{"compound": "hexagonal scandium bromide", "space_group": "No. 193", "method": "r2SCAN+rVV10", "formation energy from the elements [eV/atom]": -1.9, "experiment": "ScBr3 (R-3): formation enthalpy -743.1 kJ/mol (298 K)"}
{"compound": "triclinic Lu3Al2F15", "space_group": "No. 2", "method": "r²SCAN", "low-frequency dielectric constant": 6}
{"compound": "tetragonal NaMnZnGe2", "space_group": "No. 129", "system": "double counting: fixed, kelvin: 600", "method": "PBEsol+DMFT at 600 K with a fixed double counting, paramagnetic", "E_g (DMFT, paramagnetic) [eV]": 0.0, "largest screened local moment along one axis from paramagnetic DMFT [Bohr magnetons]": 3.5, "maximum DMFT instantaneous local moment √⟨m_z²⟩ [Bohr magnetons]": 3.64}
{"compound": "hexagonal Mg2CuAl3", "space_group": "No. 194", "method": "r²SCAN", "hyperbolic bandwidth [eV]": 0.00, "C* value in CIELAB colour space": 1, "perceptual lightness L*": 90, "redness (a*)": 0.00, "yellowness (b*)": -1, "minimum plasma energy over polarizations [eV]": 4.26}
{"compound": "Zr6RuSb2", "space_group": "P-62m", "method": "r²SCAN", "phonon-limited resistivity at room temperature along the most conductive direction (r2SCAN) [μΩ cm]": 61.17, "resistivity ratio of the least conductive to the most conductive direction at the r2SCAN level": 4.06, "ρ_ph(77 K) from Ziman's formula with r2SCAN [μΩ cm]": 23.70, "r2SCAN phonon-limited TCR at room temperature [% per K]": 0.349, "Drude relaxation time at room temperature (r2SCAN) [fs]": 4.5, "r2SCAN plasma frequency [eV]": 2.99}
{"compound": "rhombohedral SnGeO3", "space_group": "No. 148", "system": "start: r²SCAN", "method": "G₀W₀@r2SCAN", "smallest vertical quasi-particle gap at the G₀W₀ level with an r²SCAN reference [eV]": 4.92, "difference between the direct and fundamental band gaps (G0W0 from r2SCAN) [eV]": 0.87}
{"compound": "rhombohedral Sc2BiAs", "space_group": "No. 166", "method": "r²SCAN", "e-ph-limited resistivity at room temperature, minimised over current direction [μΩ cm]": 20.45, "electrical resistivity anisotropy ratio (max/min)": 1.25, "ρ_ph(77 K) from Ziman's formula with r2SCAN [μΩ cm]": 2.94, "r2SCAN phonon-limited TCR at room temperature [% per K]": 0.37, "Drude relaxation time at room temperature (r2SCAN) [fs]": 28.3, "r2SCAN plasma frequency [eV]": 2.81}
{"compound": "tetragonal Ba3Sc2O5Te", "space_group": "No. 123", "method": "r2SCAN, averaged at 300 K", "average hole effective mass [m₀]": 0.788}
{"compound": "hexagonal ThAl3", "space_group": "No. 194", "method": "r2SCAN+rVV10, from the Fermi surface", "average plasma frequency ω_p [eV]": 4.60}
{"compound": "hexagonal Li2CuAs", "space_group": "No. 194", "method": "r2SCAN+rVV10", "volume per atom [Å³ per atom]": 15}
{"compound": "rhombohedral ZrTaC2", "space_group": "No. 166", "method": "anisotropic Eliashberg theory in r2SCAN", "Tc within anisotropic Migdal-Eliashberg theory at the r2SCAN level [K]": 4.4}
{"compound": "Cu2GaCrO4", "space_group": "P-3m1", "method": "r2SCAN+rVV10", "mass per unit volume [g/cc]": 6.04, "E_hull (compound itself excluded from the hull) [meV/atom]": -1, "energy of cohesion [eV/atom]": 4.98}
{"compound": "hexagonal bismuth trifluoride", "space_group": "No. 194", "method": "r²SCAN", "magnetization M [μB/atom]": 0.0}
{"compound": "ScCrS3", "space_group": "R3c", "method": "r2SCAN+rVV10", "mass per unit volume [g/cc]": 3.40, "energy of cohesion [eV/atom]": 5.00}
{"compound": "trigonal magnesium antimonate", "space_group": "No. 162", "method": "HSE06", "calculated energy band gap [eV]": 4.2, "experiment": "MgSb2O6 (P42/mnm): band gap 4.05 eV (powder, UV-vis diffuse reflectance)"}
{"compound": "trigonal LiCoTe2", "space_group": "No. 164", "method": "PBE", "mass per unit volume [g/cc]": 6.51, "E_hull (compound itself excluded from the hull) [meV/atom]": 77, "energy of cohesion [eV/atom]": 3.29, "density of states at the Fermi level [per eV per atom]": 0.40}
{"compound": "tetragonal La3MgO4N", "space_group": "No. 123", "method": "HSE06", "calculated E_g (direct) [eV]": 1.46, "mass per unit volume [g/cc]": 6.55, "E_hull (compound itself excluded from the hull) [meV/atom]": 90}
{"compound": "rhombohedral magnesium chloride", "space_group": "No. 166", "method": "PBE", "magnetization M [μB/atom]": 0.0}
{"compound": "hexagonal Cr2CoP3", "space_group": "No. 194", "method": "r²SCAN", "highest zone-centre vibrational wavenumber excluding the longitudinal-optical (LO) shift [cm-1]": 434, "min. optical phonon freq. [cm-1]": 98, "RMS phonon frequency [cm-1]": 304}
{"compound": "trigonal SrGaSnH", "space_group": "No. 156", "method": "HSE06", "calculated E_g (direct) [eV]": 1.21}
{"compound": "hexagonal HfTiB4", "space_group": "No. 191", "method": "phonons alone in PBEsol, at 300 K", "electron mean free path λ (300 K) [nm]": 42.6}
{"compound": "monoclinic K5Br7", "space_group": "No. 12", "method": "the Bethe-Salpeter equation (on r2SCAN's bands)", "lowest singlet exciton binding energy from the Bethe–Salpeter equation [eV]": 2.591, "E(S_1) − E(T_1) [meV]": 620.6}
{"compound": "B2 ScCd", "space_group": "No. 221", "method": "PBEsol, at 300 K with vibrations", "vibrationally corrected PBEsol equilibrium volume at room temperature [Å³ per atom]": 21.43}
{"compound": "HgSnI2", "space_group": "P-3m1", "method": "r2SCAN+rVV10", "magnetization M [μB/atom]": 0.0}